Computed values

* ordered AgCl0.5Br0.5 (space group P3m1): optB88-vdW volume 29 Å3/atom
* AgB (space group P63/mmc): r²SCAN volume 13 Å3/atom
* ordered Mg0.5Zn0.5Se (space group P3m1): PET-MAD-S 1.6 (machine-learned potential) volume 25 Å3/atom
* In4AlP5 (space group R3m), -2% biaxial strain in the (0001) plane: PET-OMat-S (machine-learned potential) volume 25 Å3/atom
* Sr2SnNbO6 (space group P4/mmm): SevenNet-l3i5 (machine-learned potential) volume 14 Å3/atom
* ordered In1.5Al0.5O3 (space group Cm): GGA-PBE volume 13 Å3/atom
* CuC2N2S2 (space group P-1): PBE+D3(BJ) volume 17 Å3/atom; vs experiment: volume = 17.25 Å³/atom (300 K, diffraction)
* rock-salt HfN (space group Fm-3m), +0.5% biaxial strain in the (001) plane: SevenNet-l3i5 (machine-learned potential) volume 12 Å3/atom; vs experiment: unstrained HfN (Fm-3m): volume = 11.53 Å³/atom (diffraction)
* L12 Pt3Ga, uniaxial [111] strain of -1.5%: GGA-PBEsol volume 15 Å3/atom; vs experiment: unstrained Pt3Ga (P4/mbm): volume = 14.76 Å³/atom (diffraction)
* SnPtS2Se2 (space group Pm): optB86b-vdW volume 22 Å3/atom
* CaPbHf2O6 (space group Amm2), at 5 GPa: r²SCAN volume 13 Å3/atom
* NbTi3Si4 (space group Pmmm), ε_biax = +2.4% in the (001) plane: GGA-PBEsol volume 15 Å3/atom
* Na4AgAlSn2 (space group C2/m), -1% uniaxial strain along [001]: GGA-PBEsol volume 26 Å3/atom
* CsCl-type MnHg (space group Pm-3m): GGA-PBEsol (remark: not the ground state) volume 17 Å3/atom; vs experiment: volume = 18.38 Å³/atom (diffraction)
* AuGaSeTe (space group P4/mmm): GGA-PBE volume 23 Å3/atom
* wurtzite aluminum phosphide: PBE+D3 volume 21 Å3/atom
* SbNbAs2I2 (space group Imm2): GGA-PBEsol volume 30 Å3/atom
* ordered Hf0.5Zr0.5O2 (space group I4_1/a): GGA-PBEsol volume 11 Å3/atom
* Ga7Te10 (space group R32), uniaxial [1-100] strain of -2.4%: GGA-PBEsol volume 30 Å3/atom; vs experiment: unstrained Ga7Te10 (R32): volume = 31.10 Å³/atom (diffraction)
* Cs4ZnCl6 (space group Im-3m), uniaxial [001] strain of -3%: PET-OMat-S (machine-learned potential) volume 43 Å3/atom
* WSTe (space group P-3m1): LDA volume 20 Å3/atom
* PtCo3Ge2Si2 (space group Pm), at 3 GPa: PET-MAD-S 1.6 (machine-learned potential) volume 13 Å3/atom
* NiCuAl (space group F-43m): r²SCAN volume 14 Å3/atom
* Cd2ZnS2Se (space group I-4m2), ε_biax = -0.5% in the (001) plane: WC volume 24 Å3/atom
* InAl3P2As2 (space group Pmm2): GFN1-xTB (tight binding) volume 23 Å3/atom
* HoFe3Si7 (space group R-3c): GGA-PBE volume 14 Å3/atom
* ordered W0.125Mo0.875N (space group P-6m2): r²SCAN volume 10 Å3/atom
* L11 NiCu, uniaxial [1-100] strain of -0.8%: PET-MAD-S 1.6 (machine-learned potential) volume 11 Å3/atom
* ordered Ge0.375Si0.625 (space group P3m1), ε_biax = -3% in the (0001) plane: GGA-PBE volume 21 Å3/atom
* ordered W0.5Mo0.5Ru3 (space group P-6m2), uniaxial [0001] strain of -2%: PET-OMAD-S (machine-learned potential) volume 14 Å3/atom
* manganese diboride (space group P6/mmm), ε_biax = -3.6% in the (11-20) plane: MACE-MPA-0 (machine-learned potential) (remark: not the ground state) volume 7 Å3/atom; vs experiment: unstrained MnB2 (P6/mmm): volume = 7.93 Å³/atom (diffraction)
* HfSSe (space group P2/m), ε_biax = -3% in the (100) plane: PBE+D3(BJ) volume 22 Å3/atom